* BaHF (barium hydride fluoride) in F-43m: DFT (PBE) effective mass of electrons 1.59 m0
* ordered W0.2Mo0.8S2 in Cm: DFT-LDA (remark: doubtful) effective mass of electrons 0.59 m0
* Nb4BiAgO12 in P-1: DFT (PBE) effective mass of electrons 3.59 m0
* TiHfMn2O6 in R3: r2SCAN meta-GGA (remark: doubtful) effective mass of electrons 2.00 m0
* SnZnLi2S4 in I-4: DFT (PBEsol) effective mass of electrons 0.35 m0
* NbNO in I41md, at 16 GPa: RPBE effective mass of electrons 0.31 m0
* ZnTe (zinc telluride) in P63mc: GLLB-SC effective mass of electrons 0.09 m0 [lab value: ZnTe (F-43m): electron mass = 0.12 m_e (average weighted mass)]
* B2AlP3 in Imm2: DFT (PBEsol) (remark: doubtful: the gap is so narrow that the bands may be inverted) effective mass of electrons 0.33 m0
* AlGaB3N5 in R3m, -1.5% (11-20) biaxial strain: DFT (PBEsol) effective mass of electrons 0.43 m0
* AlGaIn2S5O in Cm, under uniaxial strain of -1.2% in the [010] direction: optB88-vdW effective mass of electrons 0.18 m0
* α-mercurous molybdate, uniaxial strain ∥ [001]: +2.4%, transverse dimensions constant: r2SCAN+rVV10 effective mass of electrons 0.58 m0
* VGaC2 in P63mc: DFT (PBE) effective mass of electrons 0.80 m0
* ordered InTe0.5Se0.5 in Cm, biaxially strained by -3.6% in the (001) plane, cell otherwise fixed: PBE+D3(BJ) effective mass of electrons 0.09 m0
* MoWS2Se2 in Pm, biaxially strained by -4.5% in the (001) plane, cell otherwise fixed: PBE+D3(BJ) (remark: doubtful) effective mass of electrons 0.40 m0
* zinc-blende gallium nitride in F-43m, under uniaxial strain of +1.5% in the [001] direction: DFT-LDA effective mass of electrons 0.14 m0 [lab value: unstrained GaN (zincblende, F-43m): electron mass = 0.15 m_e]
* cubic strontium titanate: r2SCAN meta-GGA effective mass of electrons 0.60 m0 [lab value: electron mass = 1.8 mₑ (roughly, a density-of-states mass, at light doping, below 9 K, from the electronic specific heat, on Nb-doped single crystals)]
* BaPbZr2O6 in Pmm2, +1.5% biaxial strain in the (100) plane: DFT (PBE) effective mass of electrons 0.71 m0
* ScInAsCl in R3m, P = 8 GPa: DFT-LDA effective mass of electrons 1.34 m0
* ZrSn3S8, sheet, -1.2% biaxial strain in its plane: r2SCAN meta-GGA effective mass of electrons 0.35 m0
* InGaZnO4 (IGZO) in R3m, under uniaxial strain of +1.5% in the [0001] direction: DFT (PBEsol) effective mass of electrons 0.18 m0 [lab value: unstrained InGaZnO4 (amorphous): electron mass = 0.34 m_e]
* GaB3N3As in Cm, P = 2 GPa: rev-vdW-DF2 (remark: doubtful: the gap is so narrow that the bands may be inverted) effective mass of electrons 0.74 m0
* HfGeO4 in P-4m2: DFT (PBE) effective mass of electrons 0.23 m0
* KLaHf2O6 in Pmm2: DFT (PBEsol) effective mass of electrons 0.63 m0
* LiRbSO in P3m1: AM05 effective mass of electrons 1.00 m0